Crystal & Space group & Case & measured & Method & Remark & Result \\
\hline
RhIrW$_{2}$ & Cmmm & - & - & BLYP & - & DOS within ~0.2 eV of E$_{F}$ 0.549 states/eV per atom; mean Fermi speed 6.201 10⁵ m/s \\
BrCl (bromine monochloride) & Cmcm & - & - & r²SCAN+D3(BJ) & - & volume per atom 29 Å^3/atom \\
Mg2ZrO4 & Pbam & - & - & vdW-DF-cx & - & electron effective mass 1.19 m_e \\
hexagonal magnesium diboride & - & - & - & BEEF-vdW & - & DOS within ~0.4 eV of E$_{F}$ 0.230 states/eV per atom \\
Zn$_{2}$RhSc$_{2}$La & I4mm & - & - & PET-MAD-S 1.6 (machine-learned potential) & doubtful: the cell and its end members may not have kept one structure & ΔH$_{mix}$ relative to Sc$_{3}$RhZn$_{2}$ (P4/mmm) and La$_{3}$RhZn$_{2}$ (P4/mmm) 48.55 meV/atom \\
ZrHf2S2Se4 & P3m1 & - & - & PET-OMat-S+D3(BJ) (machine-learned potential) & - & volume per atom 23 Å^3/atom \\
MgZnSe2 & Pmn21 & - & - & PET-OMAD-S (machine-learned potential) & doubtful: it relaxed to a cell whose proportions differ from the given one's by over 8% & G$_{Hill}$ 17.18 GPa; VRH-averaged elastic modulus E 45.45 GPa; isotropic Poisson ratio (VRH) 0.323; v$_{L}$ (polycrystal) 3.744 km/s; isotropic aggregate V$_{S}$ 1.916 km/s; elastic-constant Debye temperature T$_{D}$ 228.2 K \\
A15 PtNb$_{3}$ & Pm$\bar{3}$n & - & - & DFT-PBEsol & - & isotropic Poisson ratio (VRH) 0.325; v$_{L}$ (polycrystal) 5.425 km/s; isotropic aggregate V$_{S}$ 2.764 km/s; elastic-constant Debye temperature T$_{D}$ 359.6 K \\
RuNb$_{3}$ & Fm$\bar{3}$m & - & - & DFT-PBEsol & - & DOS within ~0.2 eV of E$_{F}$ 0.547 states/eV per atom; mean Fermi speed 5.514 10⁵ m/s; G$_{Hill}$ 95.75 GPa; VRH-averaged elastic modulus E 251.6 GPa; elastic tensor component C$_{11}$ 398.5 GPa; elastic tensor component C$_{12}$ 138.6 GPa \\
OsK$_{2}$O$_{2}$BrCl$_{3}$ & Fmm2 & - & - & r²SCAN+D3(BJ)-ATM & doubtful & directionally averaged hole effective mass (harmonic mean) 2.026 m_e \\
NiMn$_{2}$Cr & P4/mmm & +0.75% strain applied along the [100] axis & - & optB88-vdW & doubtful & DOS within ~0.2 eV of E$_{F}$ 0.961 states/eV per atom; mean Fermi speed 2.228 10⁵ m/s; spin polarisation near the Fermi level -18.85 %; largest single-site spin moment (m$_{max}$) 3.105 Bohr magnetons \\
Al$_{4}$SeS$_{3}$Cl$_{4}$ & P1 & - & - & r²SCAN+D3(BJ) & doubtful & electron effective mass 0.49 m_e \\
Ga$_{3}$In$_{2}$As$_{2}$Sb$_{3}$ & R3m & - & - & DFT-r2SCAN & - & E$_{f}$ -0.3 eV per atom \\
IrRuTiCd & Imm2 & - & - & DFT-PBEsol & - & DOS within ~0.4 eV of E$_{F}$ 0.895 states/eV per atom; highest Gamma-point phonon wavenumber of the calculated cell 228.7 cm^-1 \\
Ga$_{4}$PNSb$_{2}$ & Amm2 & - & - & DFT-r2SCAN & - & volume per atom 22 Å^3/atom \\
YBS3 & C2/m & +0.75% biaxial strain in the (001) plane & - & DFT-HSE06 & - & computed direct gap E$_{g}$,dir 2.614 eV; strain energy E$_{s}$ 0.892 meV/atom; half-trace of the in-plane stress tensor (compression negative) 1.050 GPa \\
AuAgLi$_{6}$O$_{2}$ & P$\bar{6}$m2 & - & - & SevenNet-0 (machine-learned potential) & - & volume per atom 15 Å^3/atom \\
SnEuSeTe & R$\bar{3}$m & - & - & DFT-PBEsol & - & elastic tensor component C$_{33}$ 67.58 GPa; elastic tensor component C$_{44}$ 42.57 GPa; largest single-site spin moment (m$_{max}$) 6.815 Bohr magnetons; isotropic Poisson ratio (VRH) 0.272; v$_{L}$ (polycrystal) 3.451 km/s; isotropic aggregate V$_{S}$ 1.930 km/s \\
Zn$_{2}$TaMg & Fm$\bar{3}$m & - & - & DFT-HSE06 & - & computed E$_{g}$ 0.0 eV \\
Hf$_{2}$SiGeO$_{8}$ & I$\bar{4}$m2 & - & - & DD-PBE0 & - & computed E$_{g}$ 7.7 eV \\
Ga$_{2}$Cu$_{2}$ScY & P$\bar{3}$m1 & 9 GPa & - & HSEsol & without LO-TO splitting & highest Γ-point phonon frequency 274 cm^-1 \\
Ni$_{3}$Au & Pm$\bar{3}$m & - & Ni0.75Au0.25 (alloy, Fm-3m): saturation moment per atom = 0.32 μB (quenched solid solution, from saturation magnetisation extrapolated to 0 K) & r²SCAN+rVV10 & - & net magnetic moment μ 0.5 Bohr magnetons per atom \\
Nb$_{2}$InLuO$_{8}$ & Cm & - & - & DFT-r2SCAN & - & volume per atom 15 Å^3/atom \\
Al$_{4}$Co$_{6}$NbTa & I4/mmm & -0.75% equibiaxial strain in (001) & - & MACE-MPA-0 (machine-learned potential) & - & lowest zone-centre optic mode frequency (negative when imaginary) 93.00 cm^-1 \\
Po$_{3}$TeSe$_{8}$ & C2 & - & - & PET-MAD-S 1.6+D3(BJ) (machine-learned potential) & - & volume per atom 29 Å^3/atom \\
Rh3Sn & I4/mmm & - & - & DFT-r2SCAN & - & cell length a 3.989 Å; c-axis length 7.593 Å; density 11.75 g/cc; average nearest-neighbour interatomic distance 2.753 Å; minimum first-shell coordination distance d$_{min}$ of Sn 2.753 Å; maximum first-shell Sn–neighbour separation r$_{max}$ 2.821 Å \\
MgCaS$_{2}$ & P4/mmm & - & - & PET-MAD-S 1.6 (machine-learned potential) & - & volume per atom 21 Å^3/atom \\
NbV3Se10 & P1 & - & - & DFT-HSE06 & - & computed E$_{g}$ 0.0 eV \\
Hg2GeSiAs4 & I-4 & - & - & rev-vdW-DF2 & without LO-TO splitting & highest Γ-point phonon frequency 346 cm^-1 \\
PtLi$_{2}$Cs$_{2}$O$_{4}$ & C2/m & - & - & DFT-r2SCAN & - & electron effective mass 1.83 m_e \\
Ni$_{3}$Co & R$\bar{3}$m & +1.6% equibiaxial strain in (0001) & unstrained Ni3Co (alloy, Fm-3m): saturation moment per atom = 0.9625 μB (magnetic induction) & r²SCAN+rVV10 & - & net magnetic moment μ 1.0 Bohr magnetons per atom \\
CoPt2Pd & P4/mmm & - & - & DFT-PBEsol & - & elastic tensor component C$_{12}$ 116.3 GPa; elastic tensor component C$_{13}$ 188.4 GPa; elastic tensor component C$_{33}$ 341.2 GPa; elastic tensor component C$_{44}$ 117.8 GPa; largest single-site spin moment (m$_{max}$) 2.016 Bohr magnetons; isotropic Poisson ratio (VRH) 0.314 \\